First-principles data

HgBa (Pm-3m) / PET-OMAD-S (machine-learned potential) / shear modulus (VRH average): 14.06 GPa / Young's modulus (Voigt–Reuss–Hill average): 35.88 GPa / C11: 41.98 GPa / C12: 18.98 GPa / C44: 16.09 GPa / Poisson's ratio (Voigt–Reuss–Hill average): 0.276
Mg2CaP2 (P-3m1) / LDA / electron band mass: 0.39 m0
AuLaGe (P63mc), +1.6% uniaxial strain along [0001] / PBEsol / strain energy per atom: 1.247 meV/atom / longitudinal stress in uniaxial tension (+) or compression (−): 0.911 GPa
L12 TiPd3 (Pm-3m), -0.8% uniaxial strain along [001] / SevenNet-0 (machine-learned potential) / cell volume per atom: 15.2 Å3/atom [observed: unstrained TiPd3 (Pm-3m): volume = 13.94 Å³/atom (diffraction)]